Calculated properties

tetragonal HgCoC4N4Se4 [I-4] (+1.6% biaxial strain in the (001) plane) was studied in HISS, where its magnetic moment equals 0.2 μB per atom.
monoclinic Fe2Rh3Pt2 [C2/m] (on the lattice of Ir2Rh3Pt2) was studied in HSE06, where its magnetic moment equals 1.5 μB per atom.
VIrCoNi [Pmmm] was studied in mBEEF (remark: doubtful), where its magnetic moment equals 0.2 μB per atom.
Within r2SCAN, Sr2Mn2OSe2F2 [I4/mmm] (spins alternating (101) planes) is found to have a magnetic moment of 0.0 μB per atom.
Within r2SCAN+rVV10, tetragonal Mn4PdPtNi4 [P4/m] is found to have a magnetic moment of 1.8 μB per atom.
Within PBEsol, IrNiAg3Pt2 [Cm] (on the lattice of IrNiCu2Ag3) is found to have a magnetic moment of 0.1 μB per atom.
orthorhombic Co4Al3Ni [Immm] (on the lattice of Co4Pt3Ni) was studied in PBEsol, where its magnetic moment equals 0.4 μB per atom.
Within r2SCAN, tetragonal Mn3Co4Sn [P4/mmm] is found to have a magnetic moment of 1.7 μB per atom.
Within r2SCAN, perovskite manganese metatitanate (remark: not the ground state) is found to have a magnetic moment of 1.0 μB per atom.
Within r2SCAN, Fe2Pt3Ni2 [Cm] (-1% biaxial strain in the (010) plane) is found to have a magnetic moment of 1.2 μB per atom.
As measured, Ni0.75Pd0.25 (alloy, Fm-3m) has a saturation moment per atom of 0.59 μB. monoclinic PdNi3 [C2/m] (spins ferromagnetic) was studied in HSE06, where its magnetic moment equals 0.8 μB per atom.
hexagonal Ni5Cu [P-6m2] (-1.5% biaxial strain in the (0001) plane) was studied in r2SCAN, where its magnetic moment equals 0.6 μB per atom.
Measurements on unstrained Co (phase not stated) find a saturation moment per atom of 1.72 μB (at absolute zero). Within r2SCAN, cubic cobalt metal [P4_132] (-3% biaxial strain in the (110) plane) is found to have a magnetic moment of 1.8 μB per atom.
Within HSE06+D3(BJ), rhombohedral Cu2RhCl6 [R-3] is found to have a magnetic moment of 0.1 μB per atom.
rhombohedral RuGaCl6 [R-3] was studied in WC, where its magnetic moment equals 0.1 μB per atom.
Within PBEsol, BaMoWO6 [P312] is found to have a magnetic moment of 0.2 μB per atom.
Gd2Sn2O7 [C2/m] was studied in EV93, where its magnetic moment equals 1.3 μB per atom.
Within HSE06, Pt3CuNi4 [Pmm2] is found to have a magnetic moment of 0.6 μB per atom.
Within BEEF-vdW, VFeNi2 [P4/mmm] (+1% biaxial strain in the (001) plane, other dimensions held) (remark: doubtful) is found to have a magnetic moment of 0.2 μB per atom.
Within PBEsol, Pt2Ni3 [Immm] (remark: doubtful) is found to have a magnetic moment of 0.5 μB per atom.
Within optPBE-vdW, V3MnGa2C2 [P3m1] is found to have a magnetic moment of 0.3 μB per atom.
Within SOGGA, VCrO2 [R-3m] (on the lattice of VMoO2) is found to have a magnetic moment of 0.7 μB per atom.
cubic Sr3MnO [Pm-3m] was studied in r2SCAN+rVV10, where its magnetic moment equals 1.0 μB per atom.
Within TM, cubic WNi7 [Fm-3m] is found to have a magnetic moment of 0.2 μB per atom.
Within r2SCAN, orthorhombic Co2Ag3Cu3 [Amm2] is found to have a magnetic moment of 0.4 μB per atom.
Within r2SCAN, triclinic Co2NiCu4 [P1] is found to have a magnetic moment of 0.6 μB per atom.
Within GAM, orthorhombic NiVO4 [Imma] is found to have a magnetic moment of 0.2 μB per atom.
Within PBEsol, AgMn2GaTe4 [I-42m] (on the lattice of AgCd2GaTe4) is found to have a magnetic moment of 1.2 μB per atom.
In experiments on HfFe2 (Fd-3m), the saturation moment per atom is 0.973 μB (MgCu2 type). C15 HfFe2 [Fd-3m] was studied in v2-sregTM, where its magnetic moment equals 1.1 μB per atom.
Within PBEsol, tetragonal CoNi2Al [P4/mmm] (on the lattice of CoNi2Ga) is found to have a magnetic moment of 0.4 μB per atom.
corundum-type divanadium trioxide [R-3c] (-0.5% biaxial strain in the (11-20) plane) was studied in MS-B86bl, where its magnetic moment equals 0.8 μB per atom.
tetragonal La2NiO4 [I4/mmm] (+1.8% shear strain between [100] and [001]) was studied in r2SCAN (remark: not the ground state), where its magnetic moment equals 0.3 μB per atom.